{"compound": "Na3RhSi", "space_group": "P4/mmm", "method": "r2SCAN", "magnetization M [μ_B/atom]": 0.0}
{"compound": "TaNbO5", "space_group": "I4/mmm", "method": "r2SCAN with independent particles and HSE06's gap, where absorption reaches 1 per μm", "remark": "by direct transitions alone, 1.59 eV above the indirect gap", "E(α = 1 μm⁻¹) [eV]": 4.24}
{"compound": "LiYSe2", "space_group": "R3m", "method": "DD-r2SCANH with spin-orbit coupling", "Eg^dir − Eg (DD-r2SCANH) [eV]": 0.92}
{"compound": "ZrNb7", "space_group": "P4/mmm", "method": "r2SCAN", "ΔHf [eV/atom]": 0.0}
{"compound": "CsCuF6", "space_group": "R-3", "method": "r2SCAN+rVV10", "magnetization M [μ_B/atom]": 0.0}
{"compound": "AuSbTe", "space_group": "P3m1", "method": "PBEsol", "logarithmically averaged phonon energy ħω_log [meV]": 8.6, "intrinsic London penetration depth [nm]": 40, "ξ0 (clean limit) [nm]": 440, "superconducting gap anisotropy on the Fermi surface [%]": 54, "electron–phonon coupling constant times mean square phonon energy [meV²]": 63}
{"compound": "Zr2TlC", "space_group": "P63/mmc", "method": "r2SCAN", "V/N [Å³ per atom]": 19}
{"compound": "NaNi2S3", "space_group": "P-3m1", "method": "r2SCAN", "remark": "without LO-TO splitting", "ω_max(Γ) [cm^-1]": 386}
{"compound": "Ti2MoB2", "space_group": "Cmmm", "method": "r2SCAN", "V/N [Å³ per atom]": 11}
{"compound": "La2LuTh", "space_group": "P-3m1", "method": "PBEsol", "magnetization M [μ_B/atom]": 0.0}
{"compound": "Te3Cl2 (tritellurium dichloride)", "space_group": "P21/c", "method": "r2SCAN+rVV10", "highest hole effective mass in any crystal direction [m_e]": 1.89, "separation ΔE between the top valence band and the next lower band at the hole band edge [eV]": 0.23, "minimum energy separation to the next conduction band for states near the CBM [eV]": 0.05, "smallest separation ΔE_min to the next band for near-edge hole states [eV]": 0.00, "magnitude of the exchange splitting of the conduction band edge [eV]": 0.00, "depth of the highest opposite-spin valence state below the valence band maximum [eV]": 0.00}
{"compound": "TaGeAs", "space_group": "P4/nmm", "method": "r2SCAN", "plasma energy ħω_p (r2SCAN) [eV]": 2.61, "300 K resistivity of 8-nm-wide square nanowires calculated with the r²SCAN functional [μΩ-cm]": 76.4, "r2SCAN electron-phonon resistivity at 77 K in the Ziman approximation [μΩ-cm]": 7.51, "r2SCAN phonon-limited TCR at 300 K [% per K]": 0.366, "Drude relaxation time at 300 K (r2SCAN) [fs]": 13.9, "ratio of the largest to the smallest principal resistivity calculated with r2SCAN": 2.15}
{"compound": "Sb4O5", "space_group": "I-4m2", "method": "r2SCAN with independent particles and HSE06's gap, at long wavelengths", "IPA birefringence Δn(0) in the static limit": 0.004, "long-wavelength refractive index (IPA)": 2.14}
{"compound": "GaSe (gallium selenide)", "space_group": "P-6m2", "method": "r2SCAN, of the electrons alone", "birefringence magnitude": 0.332, "optical refractive index": 2.618, "experiment": "size of the birefringence 0.34 (hexagonal, P-6m2, approximate), refractive index 2.993 (at 630 nm, in the basal plane, quoted from Abdullaev 1975)"}
{"compound": "Al4Sb2O9", "space_group": "Pbam", "method": "r2SCAN", "ρ_calc [g/cc]": 4.68, "ΔE vs. competing phases [meV/atom]": 0, "atomization energy per atom [eV/atom]": 5.69}
{"compound": "PtInTe", "space_group": "F-43m", "method": "PBEsol", "ρ_calc [g/cc]": 10.43, "D(EF) [per eV per atom]": 0.52}
{"compound": "CaNi", "space_group": "R-3m", "method": "r2SCAN", "ΔHf [eV/atom]": -0.1}
{"compound": "BaIn3Sn", "space_group": "I4mm", "method": "r2SCAN", "magnetization M [μ_B/atom]": 0.0}
{"compound": "RbBiSbF7", "space_group": "Pmn21", "method": "r2SCAN", "ΔHf [eV/atom]": -2.6}
{"compound": "NaBaSb6", "space_group": "Fm-3m", "method": "PBEsol", "ΔHf [eV/atom]": -0.3}
{"compound": "α-TiNBr", "space_group": "Pmmn", "method": "r2SCAN with independent particles and rev-vdW-DF2's gap", "IPA optical dielectric constant": 9.11, "polarization-dependent absorption edge shift [eV]": 1.58}
{"compound": "SmOs3B2", "space_group": "P6/mmm", "method": "r2SCAN", "V/N [Å³ per atom]": 14}
{"compound": "SrMgBiSb", "space_group": "P4/nmm", "method": "r2SCAN", "V/N [Å³ per atom]": 31}
{"compound": "Zr2NbTc3", "space_group": "P-3m1", "method": "r2SCAN+rVV10, from the optical spectrum", "conduction-electron plasma energy [eV]": 6.45}